DFT results

At the PBE+U level, V2SrBaO7 (space group Immm) shows a lattice constant a of 3.858 Å, a lattice constant b of 7.612 Å and a lattice constant c of 20.04 Å. According to CHGNet 0.3.0 (machine-learned potential), a two-dimensional (2D) nanosheet of ZrTe2 (zirconium(IV) telluride) (uniaxially strained by +0.5% along a shortest lattice vector) has an energy relative to the unstrained cell of 0.035 meV/atom and a uniaxial stress, positive in tension of 0.051 N/m. At the GGA-PBE level, GeSnO3 (space group Amm2) shows a hole mass (harmonic mean over directions) of 1.753 m_e. According to DFT-LDA, PbSiSe3 (space group R3m) has a density of states within about 0.2 eV of the Fermi level of 0.247 states/eV per atom. At the HSE level, Yb3SnO (space group Pm-3m) shows a calculated band gap of 0.0 eV. At the GGA-PBEsol level, lonsdaleite germanium shows an elastic constant C44 of 38.01 GPa, a Poisson's ratio (Hill average) of 0.217, a Vickers hardness (empirical estimate) of 6.944 GPa, a longitudinal speed of sound in a polycrystal of 4.904 km/s, a transverse speed of sound in a polycrystal of 2.947 km/s and an elastic Debye temperature of 342.4 K. When Ge (Fd-3m) is measured, the microindentation hardness is 7.644 GPa and the longitudinal speed of sound is 5400 m/s (low frequency). When Ge (cubic, Fd-3m) is measured, the Poisson's ratio is 0.278 and the transverse speed of sound is 3.2 km/s. When Ge (phase not stated) is measured, the Debye temperature is 366 K (1 to 4 K, calorimetric). According to GGA-PBEsol, CdKCsSe2 (space group P-4m2) has an elastic Debye temperature of 146.1 K. According to GGA-PBE, MoTiN2 (space group P-3m1) (under biaxial strain of +1.5% in the (0001) plane, other dimensions fixed) has a mean distance to the nearest neighbour of 2.165 Å, a shortest distance from Ti to its first shell of neighbours of 2.150 Å and a longest distance from Ti to its first shell of neighbours of 2.150 Å. According to GGA-PBE, Hg2Pr (space group P6/mmm) (remark: not the ground state) has a lowest optical phonon at the zone centre (negative if imaginary) of 41.87 cm⁻¹. At the PBE+D3(BJ) level, ordered Sn0.75Ge0.25Se2 (space group C2/m) shows a volume of 25 Å³/atom. According to GGA-PBE, PbLiN (space group P4_2/mmc) (at p = 3 GPa) has a change in volume of -4.610 %. According to GGA-PBEsol, body-centered cubic metallic silver has a volume of 17 Å³/atom. When Ag (Fm-3m) is measured, the volume is 17.06 Å³/atom (diffraction). According to PET-OMat-S (machine-learned potential), Pd8GeSi3 (space group Pm) has a volume of 15 Å³/atom. According to DFT-LDA, AlScYN3 (space group P3m1) (keeping the YScGaN3 lattice) has a calculated smallest direct gap of 1.504 eV. At the PET-OMat-S (machine-learned potential) level, Ni5Sc (space group P6/mmm) (ε_[0001] = -0.8%, uniaxial) shows an energy relative to the unstrained cell of 0.715 meV/atom and a uniaxial stress, positive in tension of -2.216 GPa. According to GGA-PBE, Zn2MgS2Se (space group P3m1) has a bulk modulus of 60 GPa. At the rev-vdW-DF2 level, B2NP (space group P-3m1) shows a formation energy of 1.1 eV/atom. At the BKS (force field) level, SiO2 (silicon(IV) oxide) (space group I4_1/amd) (ε_[100] = -2.4%, uniaxial) shows a lowest optical phonon at the zone centre (negative if imaginary) of 385.9 cm⁻¹. At the PBE+D3(BJ) level, AlAuO2 (space group P4/mmm) shows a formation energy of -1.1 eV/atom. At the GW (G0W0@LDA) level, zinc-blende ZnS (space group F-43m) (under biaxial strain of -2.4% in the (001) plane) shows a calculated band gap of 3.4 eV. Experimentally, unstrained ZnS (zincblende, F-43m) has a band gap of 3.85 eV (19 K, measured value quoted from literature). At the HSE06@PBE level, PbSnP2 (space group R3m) shows a calculated band gap of 0.9 eV. At the GGA-PBEsol level, Zn2MnLa (space group P4/mmm) (non-spin-polarized) shows a volume of 17 Å³/atom. According to GGA-PBE, SnSiGe2 (space group Cm) (-1% uniaxial strain along [100]) has an energy relative to the unstrained cell of 0.891 meV/atom and a uniaxial stress, positive in tension of -1.095 GPa. At the GGA-PBE level, YScInAlO6 (space group R3) (+1.5% uniaxial strain along [1-100]) shows a volume of 12 Å³/atom. At the HSE06@PBE level, Al2InPAs2 (space group Imm2) shows a calculated smallest direct gap of 2.022 eV. According to PET-MAD-S 1.6 (machine-learned potential), Pt2AgZn (space group Pmmm) has a formation energy of -0.3 eV/atom. According to PBE+U, cuprite red copper oxide has a bulk modulus of 98 GPa. Measurements on it find a bulk modulus of 112 GPa (cuprite, simple cubic, quoted earlier experiment). According to GGA-PBEsol, AlGaSc2N4 (space group P3m1) (under biaxial strain of +0.8% in the (0001) plane) has an energy relative to the unstrained cell of 1.137 meV/atom and a mean in-plane stress, positive in tension of 1.882 GPa. According to GGA-PBE, SnZn4GeSi2N8 (space group P1) has a volume of 12 Å³/atom. At the GGA-PBEsol level, spinel CdY2S4 (at p = 0.5 GPa) shows a mean electron effective mass of 0.22 m_e. At the DFT-LDA level, V3Al3N8 (space group P-6) shows a shear modulus (Hill average) of 43.46 GPa, a Young's modulus (Hill average) of 120.4 GPa, an elastic constant C11 of 222.5 GPa, an elastic constant C12 of 159.6 GPa, an elastic constant C13 of 127.5 GPa and an elastic constant C33 of 308.1 GPa. According to SevenNet-0 (machine-learned potential), CdIn2O4 (space group I4/mmm) (at p = 4 GPa) has a volume of 13 Å³/atom. Experimentally, CdIn2O4 (Fd-3m) at ambient pressure has a volume of 13.75 Å³/atom (diffraction).